Computed values

## Al5AsP4 in R3m
PET-OMat-S (machine-learned potential) results
bulk modulus: 79 GPa

## GdSb2Y in R-3m, neutral Y monovacancy, supercell size: 28 atoms, reference: pure elements
PET-OMat-S (machine-learned potential) results
formation energy: 4.67 eV

## theta-NTa, neutral H at an interstitial site, simulation box of 36 atoms
GGA-PBEsol results
density of states within about 0.4 eV of the Fermi level: 0.072 states/eV per atom

## FeMnNiPd(110) surface in P4mm, 3.8 Å slab
GGA-PBEsol results
mean distance to the nearest neighbour: 2.429 Å
distance between the film's outermost nuclei: 2.068 Å
shortest distance between two atoms: 2.323 Å

## Mo3Ag2 in C2/m, (100) surface, 6.8 Å film
GGA-PBEsol results
density of states within about 0.2 eV of the Fermi level: 1.072 states/eV per atom

## GeSc2SeTe3(100) surface in Imm2, 5.8 Å slab
r²SCAN results
ionization energy: 5.03 eV

## lonsdaleite (C) in P63/mmc
r²SCAN results
volume: 5.7 Å³ per atom
experiment: volume 5.56 Å³/atom (diffraction)

## Al3GaIn2N6 in P3m1, C dopant on a N site (site 4 of 6), site fraction 1/18
r²SCAN results
calculated widest gap near the Fermi level: 0.854 eV
calculated gap between filled and empty levels: 0.242 eV

## MnP-type AsV(001) surface, 6.3 Å slab
GGA-PBE results
surface energy: 1.54 J/m²

## cubic AlAs, Ga dopant on an Al site, site fraction 1/27
GGA-PBE results
substitution energy: 0.31 eV

## Ti8C5 in R-3m, O substituting for C (site 3 of 3), 1 in 10
r²SCAN results
substitution energy: -3.99 eV

## Bi2Nb2Se5Te3 in Pm
DFT-LDA results
remark: doubtful: it includes the strain energy of another functional's geometry
formation energy: -0.37 eV per atom

## α-Al2S4Zn, neutral O at an interstitial site, supercell size: 28 atoms, reference: pure elements
WC results
remark: doubtful: it includes the strain energy of another functional's geometry
formation energy: -0.62 eV

## PdS in P42/mmc
MACE-MPA-0 (machine-learned potential) results
bulk modulus: 100 GPa

## Si4TaW in Cmmm, neutral Ta monovacancy, supercell size: 36 atoms, reference: pure elements
GGA-PBEsol results
formation energy: 3.91 eV

## C3GePb4 in P-4m2, neutral C on the Pb site (next to 2 C), simulation box of 32 atoms
r²SCAN results
density of states within about 0.4 eV of the Fermi level: 0.191 states/eV per atom

## Li4NbO12Ta3 in R3
GGA-PBEsol results
formation energy: -2.75 eV per atom

## Ge4S2SeTe(010) surface in Cm, 4.0 Å slab
GGA-PBE results
calculated band gap: 1.03 eV

## CsK3 in P4/mmm
GGA-PBEsol results
lattice constant a: 5.330 Å
lattice constant c: 10.92 Å
density: 1.339 g/cm³
mean distance to the nearest neighbour: 4.566 Å
shortest distance between two atoms: 4.470 Å

## ZrTiN2 in R-3m, neutral N vacancy, 28-atom cell, from the pure elements
GGA-PBEsol results
formation energy: 3.06 eV

## C3In3Sc(11-20) surface in P-6m2, 9.5 Å slab
GGA-PBEsol results
density of states within about 0.2 eV of the Fermi level: 0.368 states/eV per atom

## As2Br2ScV in Pm, freestanding sheet, 1 monolayer
DFT-LDA results
calculated band gap: 0.66 eV

## MgZnF4 in P-421m
GGA-PBE results
bulk modulus: 96 GPa

## AgCuAl3 in P3m1, (11-20) surface, 4.2 Å film
EAM (force field) results
surface energy: 1.00 J/m²